[optB88-vdW] Sc4InN5 in I4/m: theoretical minimum direct band gap = 1.492 eV
[DFT-PBE] CoK3Ge4 in No. 59: length of lattice vector a = 6.837 Å, lattice parameter b = 12.65 Å, cell length c = 5.517 Å
[DFT-PBE] CaF2-type NiSi2, (111) in-plane biaxial strain of -1%: volume per atom = 13.3 Å³ per atom [experimental value: unstrained NiSi2 (Fm-3m): volume 13.17 Å³/atom (diffraction)]
[DFT (LDA)] BaSrTi2O6 in P4/mmm: electron effective mass m* = 0.53 m_e
[PBEsol+D3(BJ)] GaTe in No. 186 (remark: doubtful: it includes the strain energy of another functional's geometry): enthalpy of formation = -0.24 eV per atom [experimental value: GaTe (C2/m): formation enthalpy -78.8 kJ/mol (298 K, calorimetry)]
[DFT-r2SCAN] ScAuSi in P-6m2, -1.5% biaxial strain in the (0001) plane, other dimensions held: energy relative to the unstrained structure = 9.734 meV per atom, mean in-plane stress (negative in compression) = -5.995 GPa
[DFT-PBEsol] Mo in No. 225: crystal density = 10.25 g/cm3, mean nearest-neighbour distance = 2.801 Å, length of lattice vector a = 3.962 Å, average of the 12 shortest interatomic distances from the Mo site = 2.801 Å [experimental value: Mo (bc cubic, Im-3m): density 10.2 g/cm³ (293 K)]
[DFT-PBE] Al2Cu3Ni2 in No. 160: theoretical band gap Eg = 0.00 eV
[DFT-PBEsol] Sc2AgCuCl8 in P-4: length of lattice vector a = 5.587 Å, cell length c = 10.60 Å, crystal density = 2.736 g/cm3, mean nearest-neighbour distance = 2.330 Å, smallest first-neighbour distance of scandium = 2.339 Å, distance from Sc to its farthest first-shell neighbor = 2.350 Å
[DFT-r2SCAN] ScGaO3 in No. 167: volume per atom = 11.6 Å³ per atom
[rSCAN] HfW2TiSi4 in Pm (remark: doubtful: it includes the strain energy of another functional's geometry): enthalpy of formation = -0.34 eV per atom
[DFT-PBEsol] Ti2SnSiO8 in Pmmm, at 8 GPa: volume per atom = 9.9 Å³ per atom
[DFT-PBEsol] Hf2PbCaO6 in No. 38: reciprocal of the direction-averaged inverse hole effective mass = 0.608 m_e
[DFT-PBEsol] FeBiO3 in No. 161, (0001)-plane biaxial strain: +1%, cell clamped out of plane (remark: not the ground state): average DOS within approximately ±0.2 eV of the Fermi level = 0.622 states/eV per atom, near-EF spin polarization = -59.35 %, maximum atom-resolved spin moment = 2.902 Bohr magnetons, mean in-plane stress (negative in compression) = 3.050 GPa [experimental value: unstrained FeBiO3 (perovskite, R3c): ordered moment 3.7 μB (for Fe, neutron diffraction)]
[DFT-PBEsol] Au in Fm-3m: average DOS within approximately ±0.2 eV of the Fermi level = 0.284 states/eV per atom, average vF = 13.37 10⁵ m/s, GH = 23.60 GPa, aggregate Young's modulus Y (VRH) = 67.75 GPa, C11 = 192.2 GPa, C12 = 165.9 GPa [experimental value: shear modulus 27 GPa (approximate value), Young's modulus 82.7 GPa (fcc), C11 201.6 GPa (single crystal, 0 K), C12 157 GPa (fcc)]
[DFT-PBEsol] ordered InAl0.5Ga0.5O3 in No. 146, (0001)-plane biaxial strain: +2%, cell clamped out of plane: energy relative to the unstrained structure = 12.19 meV per atom, mean in-plane stress (negative in compression) = 9.182 GPa